First-principles data

The (11-20) face of hexagonal HfMoN2 in No. 187 (7.3 Å film) was studied in revPBE, where its calculated VBM–CBM gap equals 0.00 eV.
Within PBE0@PBE, trigonal lanthanum lutetium oxide in No. 156 is found to have a calculated VBM–CBM gap of 6.73 eV. Experiment gives LaLuO3 (Pnma) an optical gap of 5.6 eV (at an unstated temperature, on a single crystal).
Within PBE0@PBE, the (110) face of tetragonal ordered In0.5Al0.5N in No. 122 (5.0 Å film) is found to have a calculated VBM–CBM gap of 2.40 eV. As measured, In0.5Al0.5N (alloy, wurtzite, P63mc) has an optical gap of 2.56 eV (film, sputtered on sapphire, degenerate n-type 10^20-10^21 cm-3, Burstein-Moss shifted).
orthorhombic ordered Sc0.6In0.2Al0.2N in No. 44 was studied in vdW-DF, where its calculated VBM–CBM gap equals 0.91 eV.
Within HSE06@PBE, the (110) face of tetragonal ordered Mg0.5Cd0.5O in No. 123 (4.6 Å film) is found to have a calculated VBM–CBM gap of 1.77 eV.
Within LDA, a free-standing 2D crystal of trigonal HgSnSe3 in No. 156 (2 layers) is found to have a calculated VBM–CBM gap of 0.00 eV.
Within LDA, a (111)-cut slab of LiAu3 (about 9 Å thick) is found to have a calculated VBM–CBM gap of 0.00 eV.
WZ aluminium arsenide was studied in LDA, where its calculated VBM–CBM gap equals 1.61 eV. When AlAs (F-43m) is measured, the band gap is 2.16 eV (approximate).